First-principles data

When TiMoSi2 [Pmn2_1, #31] is calculated with r²SCAN, the average DOS within approximately ±0.2 eV of the Fermi level is 0.438 states/eV per atom.
When the (10-11) surface of rhombohedral bismuth [R-3m, #166] (7.6 Å thick) is calculated with WC (remark: doubtful), the average DOS within approximately ±0.2 eV of the Fermi level is 0.189 states/eV per atom.
When a (100) film of tin (Sn) (thickness t ≈ 9 Å) is calculated with PBEsol, the average DOS within approximately ±0.2 eV of the Fermi level is 0.494 states/eV per atom.
When TaVN2 [P-6, #174] is calculated with PBEsol, the ΔEf is -1.29 eV atom⁻¹.
When the (100) surface of SrAl4 [I4/mmm, #139] (8.8 Å thick) is calculated with PET-OMat-S (machine-learned potential), the E_surf is 0.75 J/m².
When Cd3S2Se [P-3m1, #164] is calculated with r²SCAN, the cell volume per atom is 21.2 Å3/atom.
When B1 zirconium carbide is calculated with r²SCAN+rVV10 (remark: doubtful: it includes the strain energy of another functional's geometry), the ΔEf is -1.08 eV atom⁻¹. When it is measured, the formation enthalpy is -45 kcal/mol (NaCl type).
When Cl_Se in ordered Mg0.5Cd0.5Se [I-42d, #122] (1 in every 16 substituted) is calculated with PBEsol, the calculated energy of the lowest unoccupied state relative to the highest occupied state is 0.000 eV.
We ran PET-OMat-S+D3(BJ) (machine-learned potential) on PbHgTe2 [R3m] (remark: without LO-TO splitting) and found that its maximum zone-center phonon frequency (no LO-TO splitting) is 136 cm-1.
We ran r²SCAN+D3(BJ) on V_Se^{0} (next to 3 Ti) in TiSn2S4Se2 [P3m1, #156] (36 atoms per supercell) and found that its largest local magnetic moment (spin contribution) is 0.583 Bohr magnetons.
When the (11-20) surface of ordered Ge0.75Si0.25 [P3m1, #156] (5.9 Å thick hydrogen-passivated film) is calculated with MS2 (remark: doubtful: it includes the strain energy of another functional's geometry), the surface energy referenced to the bulk and molecular H2 is 0.209 J/m².
We ran r²SCAN on ordered W0.5Mo0.5SeS [P3m1, #156] and found that its calculated width of the largest electronic gap close to EF is 0.587 eV and its calculated energy of the lowest unoccupied state relative to the highest occupied state is 0.587 eV. Experimentally, W0.5Mo0.5SeS (alloy, P63/mmc) has an optical gap of 1.74 eV (nanostructure, UV-Vis absorbance).
When a sheet of 4H-tin disulfide (2 layers thick) is calculated with HSE06@PBE, the calculated direct band gap is 2.483 eV. Experimentally, bulk SnS2 (CdI2 type (C6), P-3m1) has a smallest direct gap of 2.88 eV (direct transition, optical absorption).
We ran PBE on Zn_In in ordered In0.5Ga0.5N [P3m1, #156] (1 in every 9 substituted) and found that its a is 3.372 angstrom, its unit-cell parameter c is 5.556 angstrom, its average distance from the impurity site to the 4 nearest atoms is 2.041 angstrom and its per-atom volume change ΔV/V0 is -1.637 %.
When the (001) surface of SrNiO2 [Cmcm] (5.6 Å film) is calculated with PBEsol, the net spin moment is 0.17 μB/atom.
We ran optB88-vdW on nickel monoaluminide (NiAl) [P4/mmm, #123] (with -1% equibiaxial strain applied parallel to (001)) and found that its average DOS within approximately ±0.4 eV of the Fermi level is 0.429 states/eV per atom.
When ordered GaTe0.5Se0.5 [P-6m2, #187] is calculated with r²SCAN+D3(BJ), the cell volume per atom is 27.4 Å3/atom.
When the (010) surface of orthorhombic cesium lead bromide (9.1 Å thick) is calculated with PBEsol, the E_surf is 0.18 J/m².
We ran PBE+D3(BJ) on V_Si^{0} (site 2 of 5) in ordered Ge0.5Si2.5N4 [Pm, #6] (28 atoms per supercell) (remark: doubtful: the moment doesn't fit the electron count, so bands are partly filled on this k-mesh) and found that its calculated width of the largest electronic gap close to EF is 3.199 eV and its calculated energy of the lowest unoccupied state relative to the highest occupied state is 0.000 eV.
When a sheet of orthorhombic germanium selenide (2 layers thick) is calculated with HSE06, the electron affinity χ is 3.40 eV. In the lab, GeSe (Pnma) shows an electron affinity of 4.27 eV (ionisation energy less the band gap).
When Heusler FeCo2Ge is calculated with PBE, the average DOS within approximately ±0.4 eV of the Fermi level is 0.689 states/eV per atom, the spin polarization near the Fermi level is -41.62 % and the largest local magnetic moment (spin contribution) is 2.870 Bohr magnetons.
We ran PBEsol on the (11-20) surface of ordered InP0.5Sb0.5 [R3m, #160] (6.5 Å thick) and found that its electron affinity χ is 4.60 eV.
When V_In^{0} in thallium indium disulfide-II (28 atoms per supercell) is calculated with PBEsol, the average outward movement of the atoms coordinating the defect site is 0.189 angstrom and the greatest distance moved by any host atom is 0.195 angstrom.
When Cu_Zn in zinc aluminate (ZnAl2O4) [Cmcm, #63] (1 in every 6 substituted) is calculated with PBEsol, the ΔE_sub is 2.09 eV.